Computed values

compound; symmetry; case; method; remark; result; lab value
Cu₄InSn; F-43m; -; DFT (PBEsol); -; energy of formation 0.00 eV per atom; -
MoW3Se12; R-3; -; PET-OMAD-S (machine-learned potential); -; bulk modulus 77 GPa; -
O₆Sb₂SnSr; R3; +4.5% uniaxial strain parallel to [0001]; DFT-LDA; -; "mean electronic relative permittivity 4.000; long-wavelength refractive index (mean over directions) 2.000; birefringence (extraordinary less ordinary index) -0.049"; -
LiCa4Ga3N6; Im-3m; -; SevenNet-0 (machine-learned potential); -; "shear modulus (Hill average) 15.25 GPa; Young's modulus (Hill average) 41.09 GPa; elastic constant C11 89.86 GPa; elastic constant C12 22.25 GPa; elastic constant C44 8.36 GPa; Poisson's ratio (Hill average) 0.347"; -
InLaLu₂; P4/mmm; -; MACE-MPA-0 (machine-learned potential); -; bulk modulus 46 GPa; -
GeSi₂Sn; Cc; -; GFN1-xTB (tight binding); -; lowest optical phonon at the zone centre (negative if imaginary) 43.17 cm⁻¹; -
Ga; Cmcm; -; DFT-LDA; without LO-TO splitting; top optical phonon 188 cm⁻¹; Ga (Cmce): highest zone-centre phonon = 246 cm⁻¹ (Raman scattering)
AsHgSb; R3m; -; PBEsol+D3; -; "density of states within about 0.2 eV of the Fermi level 0.301 states/eV per atom; mean Fermi velocity 7.937 10⁵ m/s"; -
Ag₃Te₄V; P-43m; (110) biaxial strain, ε = +2%; r2SCAN meta-GGA; -; lowest optical phonon at the zone centre (negative if imaginary) 34.32 cm⁻¹; -
Ag₂FeS₄Sn; Fmm2; -; BEEF-vdW; -; calculated band gap 0.26 eV; -
KMg₂NaP₂; P4mm; -; DFT (PBEsol); -; "mean electronic relative permittivity 6.648; long-wavelength refractive index (mean over directions) 2.578; birefringence (extraordinary less ordinary index) -0.253"; -
FrLuTe₂; P6₃/mmc; -; r2SCAN meta-GGA; -; static permittivity 11.9; -
Ge₃Si₂Sr₃Zn; P-62m; -; MACE-MPA-0 (machine-learned potential); -; "elastic constant C44 23.62 GPa; Poisson's ratio (Hill average) 0.319; longitudinal speed of sound in a polycrystal 3.774 km/s; transverse speed of sound in a polycrystal 1.944 km/s; elastic Debye temperature 225.4 K"; -
Pb₃S₂Se₂Zn; R3m; -; DFT (PBEsol); -; energy of formation -0.49 eV per atom; -
GeRu₂; Fm-3m; -; BEEF-vdW; -; volume 16.1 Å³ per atom; -
Al₂TiZn; I4/mmm; -; SevenNet-l3i5 (machine-learned potential); -; volume 15.7 Å³ per atom; -
K₂O₄Se; I4/mmm; -; DFT (PBEsol); -; lowest optical phonon at the zone centre (negative if imaginary) -353.3 cm⁻¹; -
Cu₂S₃SeSnZn; P1; -; AM05; -; volume 20.5 Å³ per atom; -
AlGa₇N₈; P3m1; -; r2SCAN meta-GGA; -; "highest zone-centre vibration of the computed cell 718.8 cm⁻¹; energy of mixing from AlN and GaN in the P63mc structure 1.770 meV/atom"; -
AgInZnZr; P4mm; -; HSE06 hybrid DFT; -; energy of formation -0.22 eV per atom; -
F₆Ge₂Ni; P-3; -; SCAN0; -; calculated band gap 6.49 eV; -
MgSe₄Tl₂; R-3m; lattice parameters set to MgIn₂Se₄ values; r2SCAN+D3(BJ); -; "mean distance to the nearest neighbour 2.615 Å; mean distance from the Tl site to its 4 nearest neighbours 2.657 Å"; -
Al₃In₃NP₅; P3m1; +1.5% uniaxial strain parallel to [1-100]; DFT-LDA; -; volume 20.9 Å³ per atom; -
thortveitite (Sc2Si2O7); C2/m; at 12 GPa; HSE06 hybrid DFT; -; calculated smallest direct gap 6.941 eV; -